First-principles data

Ge2CSi7 (space group P1) was studied in MACE-MPA-0 (machine-learned potential), where its volume equals 18.7 Å³ per atom. Within PBE, indium phosphide is found to have a volume of 26.3 Å³ per atom. Experimentally, InP (F-43m) has a volume of 25.27 Å³/atom (diffraction). PbMg2S3O12 (space group P63/m) was studied in SevenNet-l3i5 (machine-learned potential), where its volume equals 13.7 Å³ per atom. SiGe (space group P3m1) was studied in PET-MAD-S 1.6 (machine-learned potential), where its volume equals 21.4 Å³ per atom. Within PET-OMat-S+D3(BJ) (machine-learned potential), ordered In0.5Ga0.5S0.25Se0.75 (space group P3m1) is found to have a volume of 26.1 Å³ per atom. Within PBE, Hf3CN2 (space group I4/mmm) is found to have a volume of 12.0 Å³ per atom. titanium aluminide (space group C2/m) was studied in r²SCAN, where its volume equals 16.1 Å³ per atom. Within SevenNet-l3i5 (machine-learned potential), TiVO4 (space group P-421m) is found to have a volume of 10.5 Å³ per atom. GaAl2SbAs2 (space group I-4m2) was studied in r²SCAN, where its volume equals 25.0 Å³ per atom. HfTaNbC3 (space group P3m1) was studied in MACE-MPA-0 (machine-learned potential), where its volume equals 11.6 Å³ per atom. Within r²SCAN, Na6S5O (space group P31m) is found to have a volume of 21.0 Å³ per atom. white tin (tin) was studied in GFN1-xTB (tight binding), where its volume equals 22.2 Å³ per atom. Experiment gives it a volume of 27.05 Å³/atom (diffraction). ScGaO3 (space group R32) was studied in MACE-MPA-0 (machine-learned potential), where its volume equals 11.0 Å³ per atom. Li8SnWO8 (space group P-1) was studied in PBE, where its volume equals 11.1 Å³ per atom. Within PBEsol, PdAs2 (space group Pa-3) is found to have a volume of 18.0 Å³ per atom. In the lab, it shows a volume of 17.87 Å³/atom (diffraction). B1 yttrium nitride was studied in r2SCAN+SOC, where its volume equals 14.7 Å³ per atom. In the lab, YN (Fm-3m) shows a volume of 14.50 Å³/atom (diffraction). Within PET-OMAD-S (machine-learned potential), rock-salt InN (space group Fm-3m) is found to have a volume of 12.6 Å³ per atom. In the lab, InN (P63mc) shows a volume of 15.39 Å³/atom (diffraction). Within PET-OMat-S (machine-learned potential), Li2NaHg (space group Fm-3m) is found to have a volume of 20.6 Å³ per atom. Hf2ZrC3 (space group P-3m1) was studied in PET-OMat-S (machine-learned potential), where its volume equals 12.7 Å³ per atom. AuIn4 (space group Ccce) was studied in PBE, where its volume equals 25.9 Å³ per atom. Within MACE-MPA-0 (machine-learned potential), GaAl3O6 (space group Cm) is found to have a volume of 9.9 Å³ per atom. Within PET-OMat-S (machine-learned potential), YScIn2N4 (space group Pmm2) is found to have a volume of 13.1 Å³ per atom. yttrium niobate (space group P2/c) was studied in MACE-MPA-0+D3(BJ) (machine-learned potential), where its volume equals 12.5 Å³ per atom. As measured, YNbO4 (C2/c) has a volume of 12.22 Å³/atom (diffraction). In6P2As3Sb (space group Cm) was studied in PBEsol, where its volume equals 28.2 Å³ per atom.